Calculated properties

We ran r²SCAN+rVV10 on tetragonal Pb₂ZrTiO₆ (PZT 50/50) in P4/mmm, No. 123 (at 12 GPa) and found that its directional harmonic mean hole mass ⟨1/mh*⟩⁻¹ is 0.427 m_0.
When tetragonal NbO₂F (niobium dioxyfluoride) in P4/mmm, No. 123 is calculated with PBEsol, the mean atomic volume is 15.0 Å³/atom.
When trigonal Sc₂GaN₃ in P3̄m1, No. 164 is calculated with PET-MAD-S 1.6 (machine-learned potential), the second-order elastic constant C44 is 103.5 GPa.
We ran PET-OMat-S (machine-learned potential) on LaOs2Si2 in I4/mmm and found that its mean atomic volume is 18.1 Å³/atom.
We ran PBEsol on trigonal YScAlN₃ in P3m1, No. 156 and found that its formation enthalpy is -1.63 eV atom⁻¹.
We ran SevenNet-l3i5 (machine-learned potential) on monoclinic LaLuF₆ in P2/m, No. 10 (+2.4% uniaxial strain along [010], other dimensions held) and found that its ΔE vs. the undeformed cell is 3.561 meV per atom and its axial stress under uniaxial loading (tensile positive) is 2.893 GPa.
We ran PBEsol on Nb4AsP3 in Pmm2 (-1% biaxial strain in the (001) plane) and found that its calculated band gap is 0.00 eV.
When monoclinic SnPtS₂Te₂ in P2/m, No. 10 (+1.5% biaxial strain in the (001) plane, other dimensions held) is calculated with PBEsol, the mean nearest-neighbour (NN) spacing is 2.539 Å, the shortest S–X distance (X in the first shell) is 2.394 Å and the longest S bond length in the first coordination shell is 2.672 Å.
We ran PBEsol on NZP-type CaTi₄P₆O₂₄ (+1.5% uniaxial strain along [0001]) and found that its ΔE vs. the undeformed cell is 0.785 meV per atom and its axial stress under uniaxial loading (tensile positive) is 1.392 GPa.
We ran PBEsol on orthorhombic Li₂FeO₂ in Immm, No. 71 and found that its net magnetization is 0.40 μB/atom.
When orthorhombic Au₅CuSn₂ in Pmm2, No. 25 is calculated with PBEsol, the mean atomic volume is 18.0 Å³/atom.
When monoclinic Ge₃Si in Cm, No. 8 is calculated with LDA, the calculated direct band gap is 0.639 eV.
We ran SevenNet-l3i5 (machine-learned potential) on TiMoN2 in P63/mmc (at 4 GPa) (remark: without LO-TO splitting) and found that its highest Γ-point phonon frequency is 581 cm⁻¹.
We ran MACE-MPA-0+D3(BJ) (machine-learned potential) on MgZnO2 in Pmma (+1% biaxial strain in the (100) plane) and found that its ΔE vs. the undeformed cell is 1.826 meV per atom and its mean in-plane normal stress in the tension-positive convention is 2.488 GPa.
We ran BLYP on hcp Cu in P63/mmc and found that its electronic density of states near the Fermi level (within about 0.2 eV) is 0.322 states/eV per atom, its average Fermi velocity is 10.10 10⁵ m/s, its Hill-averaged shear modulus GH is 38.70 GPa, its Hill-averaged Young's modulus is 105.1 GPa, its second-order elastic constant C11 is 176.8 GPa and its second-order elastic constant C12 is 112.7 GPa. Measurements on Cu (Fm-3m) find a shear modulus of 46.4 GPa (polycrystal, 293 K, annealed electrolytic copper) and a Young's modulus of 125 GPa (annealed).
When C14 ZrOs₂ (+1.2% biaxial strain in the (0001) plane) is calculated with r2SCAN, the mean atomic volume is 16.9 Å³/atom. As measured, unstrained ZrOs2 (P63/mmc) has a volume of 16.57 Å³/atom (diffraction).
When TaNbN2 in P-6m2 (+3% biaxial strain in the (0001) plane, other dimensions held) is calculated with LDA (VWN), the electronic density of states near the Fermi level (within about 0.2 eV) is 0.224 states/eV per atom and the average Fermi velocity is 4.628 10⁵ m/s.
When monoclinic Sr₂ScNbO₆ in C2/c, No. 15 is calculated with PBEsol, the formation enthalpy is -3.22 eV atom⁻¹.
We ran PBE on half-Heusler TiPtGe (+2.4% uniaxial strain along [001], other dimensions held) (remark: without LO-TO splitting) and found that its highest Γ-point phonon frequency is 226 cm⁻¹.
We ran SCAN on NaNbO2S in P4/mmm (remark: doubtful) and found that its conduction-band effective mass is 0.28 m_0.
We ran PET-OMat-S (machine-learned potential) on trigonal Ba₂TiVS₆ in P3̄m1, No. 164 (+1.5% biaxial strain in the (0001) plane) and found that its ΔE vs. the undeformed cell is 3.139 meV per atom and its mean in-plane normal stress in the tension-positive convention is 1.428 GPa.
We ran PBEsol on trigonal CdMnTe₂ in P3̄m1, No. 164 and found that its electronic density of states near the Fermi level (within about 0.2 eV) is 0.566 states/eV per atom, its average Fermi velocity is 3.820 10⁵ m/s, its DOS spin polarization near EF is -10.76 % and its largest local magnetic moment (spin contribution) is 3.938 μ_B.
When monoclinic PbMgSSe in Pm, No. 6 (at 4 GPa) is calculated with r²SCAN+rVV10, the mean atomic volume is 22.8 Å³/atom.
When monoclinic Sc₂YAlO₆ in Cm, No. 8 is calculated with PBEsol (remark: doubtful), the conduction-band effective mass is 1.91 m_0.
When orthorhombic MgCd₂S₃ in Imm2, No. 44 is calculated with PBEsol, the static dielectric constant ε0 is 8.5.
When orthorhombic TiMoAl₄ in Amm2, No. 38 is calculated with RPBE, the electronic density of states near the Fermi level (within about 0.2 eV) is 0.649 states/eV per atom.
We ran PET-MAD-S 1.6+D3(BJ) (machine-learned potential) on GaB5N3Sb3 in C2 and found that its formation enthalpy is 0.15 eV atom⁻¹.
When tetragonal HfZr₂TiO₈ in I4̄2m, No. 121 (+1.5% uniaxial strain along [100]) is calculated with PBEsol, the mean atomic volume is 10.9 Å³/atom.
When ScB3N4 in Imm2 is calculated with r²SCAN+D3(BJ), the calculated band gap is 0.00 eV.
When beta-InGaO₃ is calculated with MACE-MPA-0 (machine-learned potential), the mean atomic volume is 12.0 Å³/atom. Measurements on InGaO3 (P63/mmc) find a volume of 11.42 Å³/atom (diffraction).
When a 2D sheet of GeS (germanium monosulfide) is calculated with HSE06, the IP is 4.78 eV.
When rhombohedral Hf₂CAs in R3̄m, No. 166 is calculated with PET-OMAD-S (machine-learned potential), the bulk modulus B0 is 169 GPa.